Within HSE06+D3, W2HfO8 (space group P-3m1) ((0001) in-plane biaxial strain of -1.6%) is found to have a V/N of 16.6 Å³/atom.
Within WC, ordered Mg0.5Hg0.5S (space group P3m1) is found to have a V/N of 24.4 Å³/atom.
Within PET-OMAD-S (machine-learned potential), CdPbGe2P4 (space group I-4) is found to have a V/N of 23.6 Å³/atom.
Within DFT (PBEsol), TiGe3O8 (space group C2/m) is found to have a V/N of 9.7 Å³/atom.
Within HSE06 hybrid DFT, KSr2SbO (space group P4/mmm) is found to have a V/N of 27.1 Å³/atom.
r-BN (space group R3m) (+1.5% uniaxial strain along [11-20]) was studied in GFN1-xTB (tight binding), where its V/N equals 9.3 Å³/atom. As measured, unstrained BN (F-43m) has a volume of 5.91 Å³/atom (diffraction).
Within r2SCAN meta-GGA, Cr4Ti4CN3 (space group I4mm) is found to have a V/N of 10.4 Å³/atom.
Within PET-MAD-S 1.6 (machine-learned potential), NbTaAu2Ag4S8 (space group P-4m2) is found to have a V/N of 27.4 Å³/atom.